Calculated properties

Crystal  Symmetry  Case  Theory  Remark  Result  lab value
Cu3CoF8  P1  -  r2SCAN+U and HSE06  -  maximum polar-mode LO frequency ωLO 651 1/cm  -
Ba3YPtRuO9  C2/m, #12  -  r2SCAN  -  mean onsite force constant of the barium atoms 76 N/m; mean onsite force constant of the yttrium atoms 270 N/m; mean onsite force constant of the platinum atoms 679 N/m; mean onsite force constant of the ruthenium atoms 568 N/m; mean onsite force constant of the oxygen atoms 180 N/m  -
BaYCuTe2Se  Cmcm  at 300 K  r2SCAN+rVV10  -  wavenumber below which vibrational modes carry 50% of the heat current 38 1/cm; wavenumber below which vibrational modes carry 90% of the heat current 103 1/cm  -
antifluorite Mg2Sn  -  -  r2SCAN  -  average phonon wavenumber 167 1/cm; Debye temperature from the mean phonon frequency 319 K; width of the largest phonon bandgap 25 1/cm; vibrational energy at 0 K 31.0 meV per atom; specific heat at constant volume at 298 K 0.421 J/(g K)  Debye temperature = 340 K (from elastic constants, from measured elastic constants)
CuGaO2  Pna21  holes  r2SCAN + spin-orbit coupling  The undoped crystal's own electrons and holes change the coefficient by 10 μV/K or more up to 10²⁰ per cm³ at 600 K and up to 10²¹ at 900 K, and the second set's often at heavier doping and lower temperature too. Those values, of which some even have their sign reversed, hang on the gap, and on giving electrons and holes the same relaxation time. r2SCAN usually makes a gap too narrow. HSE06 gives these bands a gap of 1.53 eV; The holes are so heavy that they may hop rather than move in bands, which the calculation assumes  max. power factor/τ (T = 300 K) 7.0 ×10¹⁰ W/(m K² s); max. power factor/τ (T = 600 K) 7.9 ×10¹⁰ W/(m K² s); max. power factor/τ (T = 900 K) 5.8 ×10¹⁰ W/(m K² s)  -
LiSrGaN2  C2/m, #12  calculated at 300 K  r2SCAN  -  wavenumber below which modes carry 50% of the heat in a polycrystal with 100 nm grains 63 1/cm; wavenumber below which modes carry 90% of the heat in a polycrystal with 100 nm grains 181 1/cm  -
SrLaNiRuO6  Pc, #7  -  r2SCAN+U  -  rms vibrational amplitude of O in the a direction at 298 K 0.083 Å; rms displacement u_rms of O along [010] at T = 298 K 0.087 Å; r.m.s. amplitude of thermal vibration of O along the c-axis at T = 298 K 0.084 Å  -
MnSeO4  Pnma  at 300 K  r2SCAN+U  -  wavenumber below which modes carry 50% of the heat in a polycrystal with 100 nm grains 64 1/cm; wavenumber below which modes carry 90% of the heat in a polycrystal with 100 nm grains 225 1/cm  -
Rb2MoS4  Pnma, #62  -  r2SCAN+rVV10  -  √⟨u²⟩ per Cartesian component for Rb at 298 K 0.164 Å; √⟨u²⟩ per Cartesian component for Mo at 298 K 0.122 Å; √⟨u²⟩ per Cartesian component for S at 298 K 0.166 Å  -
Ga3AsTeSe2  Cm, #8  electrons  HSE06 + spin-orbit coupling  -  Seebeck coefficient at 300 K and a carrier concentration of 1e+18 cm⁻³ -236 μV/K; Seebeck coefficient at 300 K and a carrier concentration of 1e+19 cm⁻³ -83 μV/K; Seebeck coefficient at 300 K and a carrier concentration of 1e+20 cm⁻³ -41 μV/K  -
ZnMoN2  P63/mmc, #194  electrons  r2SCAN + spin-orbit coupling  The undoped crystal's own electrons and holes change the coefficient by 10 μV/K or more up to 10¹⁸ per cm³ at 600 K and up to 10¹⁹ at 900 K, and the second set's often at heavier doping and lower temperature too. Those values hang on the gap, and on giving electrons and holes the same relaxation time. r2SCAN usually makes a gap too narrow. HSE06 gives these bands a gap of 0.98 eV  Seebeck coefficient at 600 K and a carrier concentration of 1e+18 cm⁻³ -358 μV/K; Seebeck coefficient at 600 K and a carrier concentration of 1e+19 cm⁻³ -453 μV/K; Seebeck coefficient at 600 K and a carrier concentration of 1e+20 cm⁻³ -268 μV/K; Seebeck coefficient at 600 K and a carrier concentration of 1e+21 cm⁻³ -106 μV/K  -
Sc4Se5S  C2/m, #12  calculated at 300 K  r2SCAN  -  wavenumber below which vibrational modes carry 50% of the heat current 49 1/cm; wavenumber below which vibrational modes carry 90% of the heat current 121 1/cm  -